- HfZrNbN3 in Imm2: PBE near-Fermi-level density of states (DOS, window half-width ≈ 0.2 eV) 0.314 states/eV per atom
- cubic SrTiO3 in Pm-3m, +3% uniaxial strain along [001]: r2SCAN+D3(BJ) (remark: without LO-TO splitting) ω_max(Γ) 542 cm-1; vs lab value: unstrained SrTiO3 (cubic perovskite, Pm-3m): highest zone-centre phonon 546 cm⁻¹ (earlier experimental reports)
- Hg2SSe in P-4m2: r2SCAN mean atomic volume 27.9 Å³/atom
- ZnGa2S4 in I-42m: HSE06@PBE theoretical minimum vertical band gap 3.117 eV
- NbZrO4 in P-4m2, -1% biaxial strain in the (110) plane: PBE mean atomic volume 11.0 Å³/atom
- In6AlP7 in I-4m2: GFN1-xTB (tight binding) (remark: without LO-TO splitting) ω_max(Γ) 365 cm-1
- MnFe2Pd4Ni5 in Pmm2, -2% biaxial strain in the (001) plane: PBE total magnetic moment per atom 1.19 μ_B/atom
- SiC in R-3m: PBE lowest optical-branch frequency at the BZ center (negative for an imaginary mode) 199.3 cm-1